DFT results

L12 NiFe₃, +0.5% uniaxial strain along [001] | PBEsol | density: 8.905 g/cm³ | mean distance to the nearest neighbour: 2.456 Å | shortest distance from Ni to its first shell of neighbours: 2.456 Å | longest distance from Ni to its first shell of neighbours: 2.464 Å | mean transverse strain: -0.184 %
Mn₂Zr Laves phase | LDA | formation energy: -0.23 eV/atom; vs expt.: formation enthalpy -66.6 kJ/mol (high-temperature drop calorimetry)
γ-silicon nitride [Fd3̄m], -1.6% biaxial strain in the (110) plane | HSE06@PBE | computed smallest direct gap: 4.571 eV; vs expt.: unstrained Si3N4 (cubic spinel, Fd-3m): band gap 4.8 eV (powder, soft X-ray absorption and emission spectroscopy)
Ga₂CdMgSc₂O₈ [Pm] | PBEsol | formation energy: -2.52 eV/atom
MoWS₂Se₂ [P3m1], +1.5% biaxial strain in the (0001) plane | PBE+D3(BJ) (remark: without LO-TO splitting) | highest zone-center phonon frequency: 431 cm-1
Ta₂CS [R3̄m], -1.2% biaxial strain in the (10-10) plane | PBE | density of states within about 0.2 eV of the Fermi level: 0.322 states/eV per atom | mean Fermi velocity: 5.851 10⁵ m/s
β-lead(II) fluoride, +1.5% biaxial strain in the (111) plane | PET-OMAD-S (machine-learned potential) | volume: 17.3 Å³/atom; vs expt.: unstrained PbF2 (Fm-3m): volume 18.02 Å³/atom (diffraction)
tellurium [Pmma] | vdW-DF-cx (remark: doubtful) | density of states within about 0.2 eV of the Fermi level: 0.555 states/eV per atom | mean Fermi velocity: 11.81 10⁵ m/s
AlB₃N₂P₂ [P6̄m2] | rev-vdW-DF2 (remark: doubtful) | lattice constant c: 13.38 Å
cubic BaZrO3 [Pm-3m], started as R3m | PBEsol | energy relative to the Pm-3m structure: 0.00 meV/atom
indium monosulfide [F4̄3m] | PBEsol | volume: 30.7 Å³/atom; vs expt.: InS (Pnnm): volume 23.29 Å³/atom (diffraction)
orthorhombic zinc germanium nitride [Pna2₁], +3% biaxial strain in the (001) plane | PET-OMat-S (machine-learned potential) | volume: 12.3 Å³/atom; vs expt.: unstrained ZnGeN2 (Pna21): volume 11.40 Å³/atom (diffraction)
Ti₃NbC₄ [R3̄m], -2% biaxial strain in the (0001) plane | LDA | volume: 9.7 Å³/atom
Ni₃PtGeSi₃ [Pm] | LDA | density of states within about 0.2 eV of the Fermi level: 0.296 states/eV per atom
6H-SiC [P63mc], started as P63mc | WC | formation energy: -0.27 eV/atom; vs expt.: formation enthalpy -65.2 kJ/mol (6H, 298 K)
Al₈Co₄Hf [I4/mmm], +1.5% biaxial strain in the (110) plane | PBEsol | strain normal to the (110) plane: -0.883 %
Ni₃Co₂Si₁₀ [Immm], +1.5% uniaxial strain along [100] | SevenNet-l3i5 (machine-learned potential) | energy relative to the unstrained cell: 0.890 meV/atom | uniaxial stress, positive in tension: 1.480 GPa
Cu2Al3 [P-3m1], +0.8% biaxial strain in the (0001) plane | EAM (force field) | energy relative to the unstrained cell: 0.818 meV/atom | mean in-plane stress, positive in tension: 1.029 GPa
ZrHfGe₄Si₂O₁₆ [C2/m], -1.5% biaxial strain in the (001) plane | HSE06@PBE | computed smallest direct gap: 3.773 eV
ordered In₀.₂Ga₀.₈P [I4̄] | r²SCAN (remark: doubtful) | mean electron effective mass: 0.33 m_e
Ga₈Ni₁₃Ge [C2/m] | PBE | lattice constant a: 9.929 Å | lattice constant b: 7.894 Å | lattice constant c: 8.480 Å | β of the conventional cell: 125.3 °
PdCo₂Fe₂ [I4mm], +1.5% biaxial strain in the (100) plane | LDA | density of states within about 0.2 eV of the Fermi level: 0.850 states/eV per atom | spin polarisation near the Fermi level: -34.55 % | largest spin moment on one atom: 2.649 μB | energy relative to the unstrained cell: 5.069 meV/atom | mean in-plane stress, positive in tension: 4.792 GPa
Fe3GaC [Pm-3m], spins alternating (111) planes | PBEsol | density of states within about 0.4 eV of the Fermi level: 1.051 states/eV per atom | largest spin moment on one atom: 1.112 μB | energy relative to the ferromagnetic start: 32.42 meV per Fe atom
B2 AlIr | r²SCAN+rVV10 | Poisson's ratio (Hill average): 0.308 | longitudinal speed of sound in a polycrystal: 5.462 km/s | transverse speed of sound in a polycrystal: 2.877 km/s | elastic Debye temperature: 404.0 K